Bi2CdS4 (space group C2/m, no. 12) by HSEsol => atomic volume 24.1 Å3/atom
PbFCl-type strontium chloride fluoride by revPBE => atomic volume 21.4 Å3/atom; vs experimental value: volume 19.74 Å³/atom (diffraction)
dilead trioxide (space group P21/c, no. 14) by vdW-DF2 => atomic volume 17.4 Å3/atom; vs experimental value: volume 15.28 Å³/atom (diffraction)
KAsSe2 (space group Cc, no. 9) by PBE0 => atomic volume 33.5 Å3/atom; vs experimental value: KAsSe2 (P1): volume 30.79 Å³/atom (diffraction)
chromous fluoride (space group P21/c, no. 14) by PBE+U => atomic volume 13.9 Å3/atom; vs experimental value: volume 12.96 Å³/atom (diffraction)
Ba5(BO3)3F (space group Pnma, no. 62) by vdW-DF-cx => atomic volume 15.8 Å3/atom; vs experimental value: volume 16.12 Å³/atom (293 K, diffraction)
yttrium aluminum garnet (Y3Al5O12) by PBE+D3 => atomic volume 10.9 Å3/atom; vs experimental value: volume 10.77 Å³/atom (293 K, diffraction)
vulcanite cupric telluride (space group Pmmn, no. 59) by r²SCAN => atomic volume 24.0 Å3/atom; vs experimental value: volume 21.37 Å³/atom (diffraction)